Simulation summary

[DFT-HSE06] VPt5Ni6 [Immm], (001) facet, 11.3-Å-thick slab (remark: doubtful: it includes the strain energy of another functional's geometry): surface energy = 1.98 J/m²
[DFT-r2SCAN] MnCu2Ga [Fm-3m], (110) facet, 8.3-Å-thick slab: density of states within about 0.2 eV of the Fermi level = 0.378 states/eV per atom, largest spin moment on one atom = 4.169 μB
[HISS] La4SbSe2S [Imma], (110) facet, 12.2-Å-thick slab: work function = 2.51 eV
[PBEsol+DMFT] FeAs, (001)-oriented film, around 9 angstroms thick, outermost arsenic swapped out for phosphorus: largest lasting moment of a d shell in the paramagnet = 1.352 μB, largest instantaneous moment of a d shell = 2.069 μB, mass enhancement of the quasiparticles = 2.225
[DFT-PBEsol] TaVPt6 [P4/mmm]: density of states within about 0.4 eV of the Fermi level = 0.811 states/eV per atom, spin polarisation near the Fermi level = 67.90 %, largest spin moment on one atom = 1.857 μB
[DSH] Sb4O5Cl2 [P21/c], Te substituting for Cl, 1 in 8: calculated widest gap near the Fermi level = 1.836 eV, calculated gap between filled and empty levels = 1.635 eV, net spin moment of the cell = 1 μB, largest spin moment on one atom = 0.458 μB [experiment: Sb4O5Cl2 (P21/c): optical gap 3.38 eV (from a Tauc plot that assumes a direct gap, at an unstated temperature, by diffuse reflectance, on a powder)]
[DFT-PBEsol] GaAlP2 [P3m1], substitutional boron impurity at the aluminum site (site 3 of 4), substituted fraction x = 1/16: substitution energy = 1.72 eV
[PBEsol+DMFT] Y7FeI12 [R-3], substitutional titanium impurity at the yttrium site (6-fold site), substituted fraction x = 1/14: largest lasting moment of a d shell in the paramagnet = 2.960 μB, largest instantaneous moment of a d shell = 3.052 μB
[DFT-HSE06] La5Co2Sn [Fmmm]: density of states within about 0.4 eV of the Fermi level = 0.775 states/eV per atom
[DFT-r2SCAN] MgY2HfO6 [P21/c], (010) surface, 5.7 Å film: ionization potential = 5.74 eV
[HSE03] HfFeCo4 [F-43m], substitutional nickel impurity at the cobalt site, substituted fraction x = 1/16: largest spin moment on one atom = 3.320 μB
[DFT (LDA)] zinc-blende AlAs [F-43m], Li substituting for Al, 1 in 16 (remark: doubtful: the moment doesn't fit the electron count, so bands are partly filled on this k-mesh): calculated widest gap near the Fermi level = 1.264 eV, calculated gap between filled and empty levels = 0.000 eV [experiment: undoped AlAs (zincblende, F-43m): band gap 2.15 eV (300 K, indirect)]
[PET-OMAD-S (machine-learned potential)] rock-salt ZrN [Fm-3m]: volume = 11.8 Å³ per atom [experiment: volume 11.99 Å³/atom (diffraction)]
[DFT-HSE06] CaZr5N6, (010) film, about 15 Å thick ({110} on the underlying cubic axes), with C for the outermost N: work function = 3.83 eV
[DFT-HSE06] TaNb2MoGe8 [Pm], neutral interstitial tantalum, 24-atom simulation cell: density of states within about 0.4 eV of the Fermi level = 0.165 states/eV per atom
[DFT-r2SCAN] NbWMo2 [F-43m], Ti substituting for W, 1 in 8: lattice constant a = 6.375 Å, mean distance from the doped site to its 8 nearest neighbours = 2.778 Å, change in volume per atom = -0.002 %
[DFT-HSE06] NiTa2F12 [P-1]: calculated band gap = 6.33 eV
[DFT-HSE06] LiH2N, Ni substituting for Li in a sheet, 25% Ni (remark: doubtful): ionization potential = 4.86 eV
[DFT-r2SCAN] open-framework Si (Si24), cobalt on a lattice site (site 1 of 3), substituted fraction x = 1/60: substitution energy = 2.16 eV
[DFT (LDA)] BaSr2S3 [P-3m1], neutral Ba vacancy, 24-atom cell (remark: doubtful: the moment doesn't fit the electron count, so bands are partly filled on this k-mesh): net spin moment of the cell = 1.641 μB, largest spin moment on one atom = 0.113 μB
[DFT-r2SCAN] MgZn3O4 [I4/mmm]: lattice constant a = 4.250 Å, lattice constant c = 8.519 Å
[SG4] MgZnGa [C2/m] (remark: doubtful: it includes the strain energy of another functional's geometry): energy of formation = -0.12 eV per atom
[optB88-vdW] Hf2MnB2 [P4/mbm], Cu substituting for Mn, 1 in 6: density of states within about 0.4 eV of the Fermi level = 0.458 states/eV per atom
[r²SCAN+SOC] CrTaC2 [P4/mmm], (110) facet, 10.8-Å-thick slab (remark: doubtful: it includes the strain energy of another functional's geometry): surface energy = 1.78 J/m²